Computed values

w-BN by HSE03 → calculated band gap 6.29 eV; vs lab value: BN (hexagonal, P63/mmc): band gap 6.4 eV (approximate)
ZrVSi2 [P21/m] by WC → calculated band gap 0.00 eV
MgHfSi2O7 [C2], biaxially strained by +2.4% in the (010) plane by HSE06@PBE → calculated band gap 6.53 eV
cubic Sr2NiWO6 [Fm-3m], -2.4% biaxial strain in the (111) plane by DFT-PBEsol → calculated band gap 0.86 eV; vs lab value: Sr2NiWO6 (I4/m): optical gap 3.17 eV (from a Tauc plot for direct transitions, at room temperature, by diffuse reflectance, on a powder)
SnO [P4/nmm], using the PbO cell parameters by DFT (LDA) → calculated band gap 0.77 eV; vs lab value: unstrained SnO (P4/nmm): band gap 0.7 eV (indirect, approximate)
NiCu2 [Fm-3m] by HSEsol → calculated band gap 0.00 eV
ScGaAl2O6 [R3] by GW (G₀W₀@PBE) → calculated band gap 6.64 eV
HfW2CN2 [P3m1] by DFT-PBEsol → calculated band gap 0.00 eV
ScBi2FeO6 [R3], uniaxial strain ε = -0.75% along [0001] by DFT-PBEsol (remark: not the ground state) → calculated band gap 0.87 eV
In4Se3S [P3m1], biaxially strained by +0.75% in the (0001) plane by HSE06@PBE → calculated band gap 0.96 eV
W3MoSe6Te2 [Pmm2], [001] axis strained by +2%, remaining dimensions unchanged by PBE+D3(BJ) → calculated band gap 0.75 eV
Ga3AlN4 [P3m1], biaxially strained by -1.2% in the (10-10) plane by HSE06@PBE → calculated band gap 3.77 eV; vs lab value: Ga3AlN4 (alloy, P63mc): band gap 3.95 eV (film, 106 nm, 300 K, spectroscopic ellipsometry)
Cs2Pb2Cl3Br3 [P-4m2], biaxially strained by +2% in the (001) plane by HSE06@PBE → calculated band gap 2.30 eV; vs lab value: unstrained CsPbBr1.5Cl1.5 (alloy, Pnma): band gap 2.72 eV
MoIr [R-3m] by DFT (r2SCAN) → calculated band gap 0.00 eV; vs lab value: MoIr (Pmma): band gap 0 eV (a metal, no gap)
FeSe [P6_3/mmc], treated as non-magnetic by DFT-PBEsol → calculated band gap 0.00 eV
TaGeSi [P4/mmm], using the WGeSi cell parameters by DFT-PBE → calculated band gap 0.00 eV; vs lab value: unstrained TaGeSi (phase not stated): band gap 0 eV (metallic, no gap)